Simulation summary

Q: What does r2SCAN give for Mg2IrIn3 [#194]?
A: The nearest-neighbour Ir–In distance is 2.76 Å and the nearest-neighbour Mg–In distance is 3.16 Å.

In the lab, C16H24Br4N2Zn (P1) shows a volume of 11.66 Å³/atom (293 K, diffraction).
Task: estimate the r2SCAN+rVV10 result for C16H24Br4N2Zn [P1].
Answer: volume 10.9 Å³ per atom

Task: estimate the r2SCAN+rVV10 result for TlSnAsTe3 [P21/m].
Answer: volume 33.3 Å³ per atom

Q: What does r2SCAN give for BaRhZnIn [R3m]?
A: The Ba 5p PDOS per atom integrated over occupied states is 6.0, the barium 5p band centre (filled states only, Fermi level at zero) is -13.93 eV, the Rh 4d PDOS per atom integrated over occupied states is 8.8, the rhodium 4d band centre (filled states only, Fermi level at zero) is -1.91 eV, the Zn 3d PDOS per atom integrated over occupied states is 10 and the zinc 3d band centre (filled states only, Fermi level at zero) is -7.31 eV.

Task: estimate the r2SCAN result for SrY3S4 [Cmmm].
Answer: formation energy per atom -2.28 eV/atom

Task: estimate the r2SCAN result for Sc2CuAl3 [#25].
Answer: formation energy per atom -0.47 eV/atom

Task: estimate the r2SCAN+rVV10 result for La4ThP5 [#87].
Answer: R at λ = 450 nm 30 %, R at λ = 550 nm 32 %, R at λ = 633 nm 34 % and R at λ = 650 nm 34 %

Task: estimate the r2SCAN result for LaPdAlSi2 [#119].
Answer: absorption cross section per unit volume of a small sphere in water from 400 to 700 nm 12 μm²/μm³ and absorption cross section per unit volume of a small sphere in water from 700 to 1350 nm 5.5 μm²/μm³

Task: estimate the r2SCAN+rVV10 result for CuPd2F6 [#15].
Answer: theoretical smallest valence-to-conduction band separation at the same k-point 0.84 eV

Q: What does r2SCAN give for Ca3Ni4In7 [#12]?
A: The avg. Bader charge (Ca) is 1.37 e, the avg. Bader charge (Ni) is -0.73 e and the avg. Bader charge (In) is -0.17 e.

Task: estimate the r2SCAN+rVV10 result for AlSnS2 [#15].
Answer: volume 24.4 Å³ per atom

Task: estimate the r2SCAN+rVV10 result for Cs2CaAg2(SCN)6·2H2O [#14].
Answer: abs(CQ) for O 8.37 MHz and highest ν_NQR(O) 2.29 MHz

Q: What does r2SCAN give for Na3LaTb2S6 [C2/m]?
A: The formation energy per atom is -2.13 eV/atom.

Task: estimate the r2SCAN result for Sc4In3Sn [#51].
Answer: volume 22.4 Å³ per atom

Task: estimate the r2SCAN+rVV10 result for CaAgTaS4 [#63].
Answer: EFG Vzz (Ta) 5.56 ×10²¹ V/m², Ta quadrupolar asymmetry parameter ηQ 0.41, abs(CQ) for Ta 426 MHz and highest ν_NQR(Ta) 89.7 MHz

Task: estimate the r2SCAN+rVV10 result for the 119Sn Mössbauer spectrum of SnS [Cmc21].
Answer: tin isomer shift referenced to SnO2 or CaSnO3 3.26 mm/s, quadrupole splitting ΔEQ of Sn 1.23 mm/s, EFG Vzz (Sn) -14.9 ×10²¹ V/m² and Sn quadrupolar asymmetry parameter ηQ 0.06